Computed values

Compound & Symmetry & Case & Theory & V/N [Å³ per atom] & experiment \\
\hline
GaSi₃W₂ & P4mm & - & mBEEF & 13.6 & - \\
Nb₂TaW₃ & P4/mmm & - & hybrid DFT (HSE06) & 16.7 & - \\
Bi₃CsZn₄ & P4/mmm & - & DFT (PBEsol) & 28.7 & - \\
SrNiAu2 & R3m & - & N12 & 21.9 & - \\
ε-FeSi-type nickel monosilicide & - & -2% biaxial strain in the (001) plane & DFT (PBEsol) & 11.1 & unstrained NiSi (Pnma): volume = 12.10 Å³/atom (diffraction) \\
Pb3CdSnS5 & R3m & +1% uniaxial strain along [0001] & PET-OMat-S (machine-learned potential) & 25.4 & - \\
Ag₂NiSn₂ & P6̄m2 & - & r2SCAN-L & 19.5 & - \\
GaRhSr & P4/nmm & - & HISS & 24.3 & - \\
MoAl & P4/mmm & - & SevenNet-0 (machine-learned potential) & 15.4 & - \\
CaH4Se2Br2 & C2/m & - & vdW-DF-cx & 21.7 & - \\
La2FeZnO6 & R-3 & at 20 GPa & hybrid DFT (HSE06) & 10.6 & - \\
Hg₂SSe₃Zn₂ & P3m1 & - & MACE-MPA-0 (machine-learned potential) & 26.2 & - \\